With MACE-MPA-0+D3(BJ) (machine-learned potential), we obtain for MoCr2Si6 (C222, no. 21) a mean atomic volume of 12.2 Å^3/atom. Calculations on PtPdTe4 (P2/m) with rev-vdW-DF2 yield a mean atomic volume of 24.9 Å^3/atom. With PBEsol, we obtain for Sc4AlGaN6 (P4/nmm, no. 129) (+1.5% biaxial strain in the (100) plane) a mean atomic volume of 10.8 Å^3/atom. Calculations on HfSn3S7Se (P3m1, no. 156) (at 1.5 GPa) with SevenNet-0+D3(BJ) (machine-learned potential) yield a mean atomic volume of 21.4 Å^3/atom. With MACE-MPA-0 (machine-learned potential), we obtain for CdSiNSb (P3m1, no. 156) (+0.75% uniaxial strain along [1-100]) a mean atomic volume of 21.7 Å^3/atom. Experimentally, unstrained SrBiO2I (Cmcm) has a volume of 22.80 Å³/atom (diffraction). Calculations on SrBiO2I (Cmcm) (-1% biaxial strain in the (010) plane) with PBE yield a mean atomic volume of 23.8 Å^3/atom. Calculations on FePd2Ge2 (Pmma, no. 51) with PBE yield a mean atomic volume of 16.1 Å^3/atom. Experimentally, unstrained AuZn (Pm-3m) has a volume of 16.23 Å³/atom (diffraction). Calculations on B2 AuZn (Pm-3m, no. 221) (-3.6% biaxial strain in the (001) plane) with SevenNet-0 (machine-learned potential) yield a mean atomic volume of 16.4 Å^3/atom. Calculations on In5AlP6 (Pm, no. 6) with SevenNet-0 (machine-learned potential) yield a mean atomic volume of 25.4 Å^3/atom. With PBE, we obtain for gamma-Nb4N3 (I4/mmm, no. 139) (+1.5% biaxial strain in the (110) plane) a mean atomic volume of 12.2 Å^3/atom. Calculations on Hf2ZrS2Se4 (Cm, no. 8) (at 8 GPa) with r2SCAN+D3(BJ) yield a mean atomic volume of 21.0 Å^3/atom. Experimentally, Si2N2O (Cmc21) has a volume of 11.82 Å³/atom (diffraction). Calculations on sinoite (Si2N2O) with PET-OMAD-S (machine-learned potential) yield a mean atomic volume of 12.0 Å^3/atom.